Computed values

crystal & symmetry & system & theory & computed energy band gap [eV] & experimental value \\
\hline
Cd1 Hg2 S3(100) slab & Cmc2_1 & slab thickness = 12.4 Å & HISS+SOC & 2.4 & - \\
Al1 Cu1 La2 Pd5 & Cm & - & PBEsol & 0.0 & - \\
Ag2HgSiS3Te & Cm & (010) surface, 7.9 Å film & HSE06 & 2.4 & - \\
BaCaC2O6 & P21/m & (010) surface, 5.2 Å film & HISS & 6.3 & - \\
ScHfTaO6 & P42nm & (100) surface, 7.2 Å film & HSE06 & 5.1 & - \\
InGaS2Se & Cmc21 & - & r²SCAN+D3(BJ) & 2.0 & - \\
HfZr2TiN4 & P4mm & (110) surface, 9.0 Å film & HSE06 & 0.0 & - \\
HfZrVTe6 & Cm & - & r²SCAN+D3(BJ) & 0.0 & - \\
Ca3 Ga1 In2 Mg3 & P-62m & - & LDA & 0.0 & - \\
Cs1 Sb2 Tl1 Zn2(11-20) slab & P-3m1 & slab thickness = 9.0 Å & HSE06 & 1.2 & - \\
Ag1 Al2 Au1 & P-1 & - & HSE06 & 0.0 & - \\
Al1 Ti1 & I4_1/amd & - & OFR2 & 0.0 & Al1 Ti1 (phase not stated): band gap 0 eV (metallic, no gap) \\
NaCuC2 & P4/mmm & (110) surface, 13.1 Å film & HSE06 & 2.4 & - \\
Cu1 O4 Pr2 & I4/mmm & - & PBEsol & 0.0 & - \\
Ag5 Au6 Sn1(010) slab & C2/m & slab thickness = 8.7 Å & HSE06 & 0.0 & - \\
S3 Se1 Sn1 Ti1(110) slab & Imm2 & slab thickness = 5.0 Å & r²SCAN+SOC & 0.0 & - \\
Ba1 Mg1 Pd1 Sr1 & R3m & - & HSE06 & 0.0 & - \\
Al2 Ru3 Ta1 Ti4(110) slab & P4mm & slab thickness = 6.4 Å & PBEsol & 0.0 & - \\
Y2IrNi & Amm2 & (010) surface, 3.9 Å film & HSE06 & 0.0 & - \\
Cd1 O6 V2 & Amm2 & - & r2SCAN & 2.1 & - \\
Co2 Ir1 Pt1(100) slab & P4/nmm & slab thickness = 5.6 Å & HSE06 & 0.0 & - \\
ZrNiSi2 & Cmcm & (001) surface, 5.7 Å film & PBEsol & 0.0 & - \\
Ir1 Ti3(110) slab & Fm-3m & slab thickness = 4.4 Å & rMS-RPBEl & 0.0 & bulk Ir1 Ti3 (Pm-3n): band gap 0 eV (a metal, no gap) \\
ordered WS1.5Te0.5 & R3m & - & rev-vdW-DF2 & 0.5 & - \\
Ba1 Cr1 O4 Sr1(010) slab & P2_1/m & slab thickness = 11.5 Å & PBEsol & 0.4 & - \\
ordered W0.5Mo0.5S1.5Se0.5 & Cm & freestanding sheet, layer count 2 & GW (G₀W₀@r²SCAN) & 1.7 & - \\
post-perovskite CaSnO3(110) slab & - & slab thickness = 9.0 Å & HSE06 & 3.2 & bulk CaSnO3 (Pnma): band gap 4.6 eV (powder, diffuse reflectance) \\
Ge2 Nb1(0001) slab & P6_422 & slab thickness = 9.0 Å & HSE12 & 0.0 & bulk Ge2 Nb1 (P6222): band gap 0 eV (a metal, no gap) \\
ordered ZrS0.5SeTe0.5 & Cm & freestanding sheet, 1-layer slab & HSE06+D3(BJ) & 0.5 & - \\
Au1 Co2 V2(100) slab & P4/mbm & slab thickness = 13.6 Å & rev-vdW-DF2 & 0.0 & - \\
MgPd5Ag4 & P4/mmm & (110) surface, 8.9 Å film & HSE06 & 0.0 & - \\
Al1 N1 Ta1 Ti1(11-20) slab & P-6m2 & slab thickness = 7.5 Å & HSE12s+SOC & 0.0 & - \\